Simulation summary

crystal, symmetry, case, functional, remark, calculated electronic band gap [eV], measured
HfTi3O8, C2/m, +0.8% uniaxial strain along [001], HSE06+D3(BJ)-ATM, -, 3.43, -
K2BiSbO6, R3, -3% equibiaxial strain in (10-10), PBE0@PBE, -, 3.62, -
Hg3STe2, P-3m1, using the Cd3STe2 cell parameters, r2SCAN+D3(BJ), -, 0.00, -
GaAl5P5Sb, Cm, on the lattice of GaAl5P5As, HSE06@PBE, -, 1.27, -
NbW2C3, P3m1, "P3m1 site ordering, fraction of unlike pairs = 17%", r²SCAN, -, 0.00, -
SbAsSeTe2, -, sheet, HSE, -, 1.00, -
beta-tin monoselenide, -, +1.6% equibiaxial strain in (010), HSE06@PBE, doubtful, 0.91, "unstrained SnSe (orthorhombic (GeS-type, Pnma)): band gap 0.99 eV (single crystal, 20 K, x-polarised optical absorption)"
HfSSe, -, "2D sheet, under an in-plane biaxial strain of +2%", HSE06@PBE, -, 1.91, -
SnSi4C5, I-4m2, -1.5% equibiaxial strain in (100), GGA-PBE, -, 1.04, -
Ca3Pb, Pm-3m, -1.6% uniaxial strain along [001], GGA-PBEsol, -, 0.00, -
PbAs2S2Te2, R-3m, -, GGA-PBE, -, 0.38, -
OsAl2, I4/mmm, -, GGA-PBE, -, 0.31, -